Simulation summary

La2Se3 (P21/m) / PET-OMAD-S (machine-learned potential) / direction-averaged lattice contribution to the thermal conductivity at room temperature: 1.329 W/(m·K) / lattice thermal conductivity (κ_xx + κ_yy + κ_zz)/3 at room temperature with one isotope per element: 1.333 W/(m·K)
BaP2O6 (P-31m, no. 162), fixed RaP2O6 cell / DSH / computed electronic band gap: 7.99 eV
In2Ga2S3Se (P3m1, no. 156), at 3 gigapascals / r²SCAN+rVV10 / cell volume per atom: 22.9 Å³ per atom
In5GaP6 (P31m, no. 157) / PBEsol / computed electronic band gap: 0.72 eV
n = 2 Ruddlesden–Popper Sr3Ti2O7, [100], [001] shear strain component = +2.25% / r2SCAN / total energy per atom referenced to zero strain: 1.693 meV/atom / shear stress component: 1.866 GPa
AgBiOSe (P4/nmm, no. 129) / HSE06 / computed electronic band gap: 1.07 eV [measured: band gap = 0.96 eV (powder, optical characterization)]
D022 NbAl3, -0.8% equibiaxial strain in (110) / MACE-MPA-0 (machine-learned potential) (remark: without LO-TO splitting) / maximum zone-center phonon frequency (no LO-TO splitting): 383 cm-1
MgVO2 (C2/m), +1% uniaxial strain along [100] / MGGAC / largest local magnetic moment (spin contribution): 2.544 μ_B